DFT results

We ran HSE on Si on the Sb site (site 1 of 4) in Al7P2AsSb4 (space group R3m, rhombohedral) (1/16 substitution) (remark: doubtful: it includes the strain energy of another functional's geometry) and found that its ΔE_sub is 1.16 eV.
When a two-dimensional (2D) nanosheet of B2S2O9 (space group C2, monoclinic) (thickness of 2 layers) is calculated with r²SCAN+D3(BJ), the E_vac − E_CBM is 2.04 eV.
When a (111)-oriented film of Ru3V (t ≈ 9 Å, outermost Ru atoms replaced with Zn) is calculated with GGA-PBEsol, the mean density of states in a window of roughly ±0.2 eV centred on E_F is 0.677 states/eV per atom.
We ran DD-r²SCANH on Mo2Se3Te (space group P-6m2) and found that its calculated maximum gap around the Fermi energy is 0.951 eV and its calculated E_LUMO − E_HOMO is 0.951 eV. As measured, Mo2Se3Te (alloy, P63/mmc) has an optical gap of 1.42 eV (1 layer, photoluminescence peak).